Simulation summary

At the HSE06 hybrid DFT level, ordered SrZr0.5Ti0.5O3 (space group Fm-3m) shows a calculated bandgap energy of 3.9 eV.
According to PBE+SOC, GeSnO4 (space group Cmmm) (on the lattice of HfSnO4) has a calculated bandgap energy of 0.0 eV.
According to r2SCAN+D3(BJ), Ag3Bi2S6Sb (space group P-3m1) (pressurized to 3 GPa) has a calculated bandgap energy of 0.4 eV.
At the AM05 level, Fe3CoB4 (space group Imm2) shows a calculated bandgap energy of 0.0 eV.
According to DFT (PBE), Al2Mg3N4 (space group C2/c) (+2.4% uniaxial strain parallel to [100]) has a calculated bandgap energy of 2.6 eV.
According to PBEsol0, AgAlSSe (space group Cc) has a calculated bandgap energy of 3.2 eV.
At the B3LYP level, AuF4Ga (space group Cmmm) (at the lattice parameters of AuScF4) shows a calculated bandgap energy of 2.4 eV.
Experimentally, YPdBi (F-43m) has a band gap of 0.1 eV (4.6 K, scanning tunnelling spectroscopy). At the DFT-LDA level, half-Heusler YPdBi (space group F-43m) (remark: doubtful: the gap is so narrow that the bands may be crossed or inverted) shows a calculated bandgap energy of 0.1 eV.
In experiments on O2Ti (tetragonal), the band gap is 3.05 eV. At the MS2 level, pyrite-type O2Ti shows a calculated bandgap energy of 1.8 eV.
According to PBE0, AlGaInO6Sc (space group Cm) ((001) plane strained biaxially by -1.2%) has a calculated bandgap energy of 5.4 eV.
At the HSE06 hybrid DFT level, Na2Te (space group P6_3/mmc) shows a calculated bandgap energy of 1.7 eV.
At the r2SCAN+D3(BJ) level, ordered MoS0.25Se1.75 (space group Pm) (+2% strain along the [100] axis, no transverse cell relaxation) shows a calculated bandgap energy of 0.8 eV.
According to HSE06@PBE, As2B3GaN2 (space group Pmm2) has a calculated bandgap energy of 0.7 eV.
According to GW (G0W0 from PBE), B2PSb (space group P-4m2) has a calculated bandgap energy of 1.1 eV.
In experiments on InP (P63mc), the band gap is 1.42 eV (nanostructure, 300 K, photoluminescence). According to DFT-LDA, wurtzite InP (space group P63mc) has a calculated bandgap energy of 0.5 eV.
According to PBE+D2, CMo2N3Ti2 (space group Imm2) has a calculated bandgap energy of 0.0 eV.
As measured, unstrained HfO2 (monoclinic, P21/c) has a band gap of 6.0 eV (approximate). According to r2SCAN+rVV10, monoclinic HfO2 ((001) plane strained biaxially by -1.2%) has a calculated bandgap energy of 4.6 eV.
According to optB88-vdW, La2IrIn8 (space group P4/mmm) (+3.6% biaxial strain in the (001) plane, other dimensions held) has a calculated bandgap energy of 0.0 eV.
At the r2SCAN+D4 level, CdBe4S3Se2 (space group R3m) shows a calculated bandgap energy of 2.5 eV.
According to DFT (PBE), HfMoTe4 (space group Pm) (at the lattice parameters of WMoTe4) has a calculated bandgap energy of 0.0 eV.
At the revPBE level, orthorhombic perovskite KNbO3 ((100) plane strained biaxially by +2%) shows a calculated bandgap energy of 2.3 eV.
According to B3LYP, TiFeI6 (space group R3) has a calculated bandgap energy of 0.0 eV.
According to DFT (PBE), ordered Sn0.5Si0.5O2 (space group P-3m1) (remark: doubtful) has a calculated bandgap energy of 1.7 eV.
When unstrained Ca2SnO4 (Pbam) is measured, the band gap is 5.05 eV. At the PBE+D3 level, Ca2SnO4 (space group Pbam) (-1.5% uniaxial strain along [001]) shows a calculated bandgap energy of 2.7 eV.